Calculated properties

At the rev-vdW-DF2 level, Pb4C3Ge (Amm2) (-3% biaxial strain in the (010) plane) shows a volume of 22 Å³ per atom. According to PBEsol, orthorhombic CdLaLiP2 (Pmmm, orthorhombic) (under 5 GPa pressure) has a volume of 18 Å³ per atom. According to r2SCAN, vacancy-ordered double perovskite SnCs2Cl6 (Fm-3m, cubic) (-1.5% (001) biaxial strain) has a volume of 31 Å³ per atom. Experimentally, unstrained SnCs2Cl6 (Fm-3m) has a volume of 30.97 Å³/atom (diffraction). According to PBEsol, Cd2Zn6S7Se (Cm) has a volume of 21 Å³ per atom. According to LDA, hexagonal GeSe (P63/mmc, hexagonal) has a volume of 21 Å³ per atom. When GeSe (Pnma) is measured, the volume is 22.91 Å³/atom (diffraction). At the r2SCAN level, R8 Si (-1% uniaxial strain parallel to [0001]) shows a volume of 18 Å³ per atom. Experimentally, unstrained Si (Fd-3m) has a volume of 20.02 Å³/atom (298 K, diffraction). At the PBE level, rhombohedral TaLi2SbO6 (R3, rhombohedral) shows a volume of 11 Å³ per atom. According to PBEsol, Ti4MoAl3 (Cm) (-2% biaxial strain in the (100) plane) has a volume of 15 Å³ per atom. At the PET-MAD-S 1.6 (machine-learned potential) level, wurtzite ZnO (P63mc, hexagonal) (-0.5% uniaxial strain parallel to [11-20]) shows a volume of 12 Å³ per atom. In the lab, unstrained ZnO (P63mc) shows a volume of 11.80 Å³/atom (diffraction). According to PBE, RuCuGa2 (P4/mmm) (at 6 GPa) has a volume of 13 Å³ per atom. At the PBEsol level, orthorhombic NaSeH (Pbcm, orthorhombic) shows a volume of 19 Å³ per atom. According to PBEsol, rhombohedral InAuO2 (R-3m, rhombohedral) (-2% uniaxial strain parallel to [11-20]) has a volume of 15 Å³ per atom.